- MgCu5 (space group Cmmm): HSE06 density of states within about 0.2 eV of the Fermi level 0.240 states/eV per atom
- FeTi4 (space group I4/m, no. 87), at p = 3 GPa: PBEsol volume 15 Å³ per atom
- SnCl2 (space group C2/m, no. 12): optB88-vdW calculated band gap 2.1 eV [observed: SnCl2 (Pnma): band gap 3.9 eV]
- TaAu (space group P21/m), on the lattice of VAu: HSE06 (remark: doubtful) density of states within about 0.2 eV of the Fermi level 0.535 states/eV per atom
- Y4CNS2 (space group P2/m, no. 10): HSE06 (remark: doubtful: it includes the strain energy of another functional's geometry) formation energy -1.8 eV per atom
- wurtzite AlN, uniaxially strained by +0.5% along [0001]: PET-OMat-S (machine-learned potential) (remark: without LO-TO splitting) highest zone-center phonon frequency 704 cm⁻¹ [observed: AlN (F-43m): highest zone-centre phonon 646 cm⁻¹ (film, infrared spectroscopic ellipsometry)]
- Mg2SrAsSb (space group P3m1, no. 156): HSE06 calculated band gap 1.5 eV
- Sn2AuSb (space group C2/m, no. 12): HISS density of states within about 0.4 eV of the Fermi level 0.357 states/eV per atom